DFT results

* hcp iridium (P6_3/mmc, No. 194), +1.2% biaxial strain parallel to (11-20): DFT (PBEsol) (remark: without LO-TO splitting) highest optical phonon frequency at Γ 191 1/cm
* Ra4SbP3H4 (R3m, No. 160): r2SCAN meta-GGA computed minimum direct band gap 1.045 eV
* CaZn2P2 (P-3m1): DFT (PBEsol) calculated density 4.167 g cm⁻³, mean nearest-neighbour distance 2.507 Å, lattice parameter a 3.988 Å, unit-cell edge length c 6.734 Å, mean distance d_avg of the 6 nearest atoms from the Ca site 2.899 Å; vs experimental value: a = 4.038, c = 6.836 Å (diffraction)
* intermetallic ZrAuAl5 (P4/mmm, No. 123): MS2 volume 17.7 Å³ per atom
* Ba3SrTaNbO9 (P3m1, No. 156): DFT-LDA (remark: doubtful: the cell and its end members may not have kept one structure) ΔH_mix relative to Ba3SrTa2O9 (P-3m1) and Ba3SrNb2O9 (P-3m1) -0.141 meV/atom
* MgBe5S2Te4 (P3m1, No. 156), uniaxial [0001] strain of -1.5%: r²SCAN+SOC computed energy band gap 0.94 eV
* intermetallic SrAl (R-3m, No. 166): DFT (PBEsol) phonon-limited basal-plane resistivity at 300 K 29.82 μΩ·cm, phonon-limited resistivity along the c axis at 300 K 49.61 μΩ·cm, total EPC strength λ 0.165, electron mean free path at 300 K 13.09 nm
* intermetallic TaAgPtNi (I-4m2, No. 119): r2SCAN meta-GGA intrinsic resistivity at 300 K 66.8 μΩ·cm
* intermetallic CoNi3Ag2 (P2/m, No. 10): MS-B86bl (remark: doubtful: it includes the strain energy of another functional's geometry) formation energy from the elements 0.23 eV per atom
* lead zinc oxide (PbZnO2) (Pnma, No. 62), at 8 GPa: rev-vdW-DF2 computed minimum direct band gap 1.944 eV
* ordered NbAs0.25P0.75 (C2, No. 5), +1.5% biaxial strain parallel to (001): optB88-vdW near-Fermi-level density of states (DOS, window half-width ≈ 0.2 eV) 0.148 states/eV per atom
* Sr2MnO2Cl2 (I4/mmm): MS1 magnetic moment 0.71 μB/atom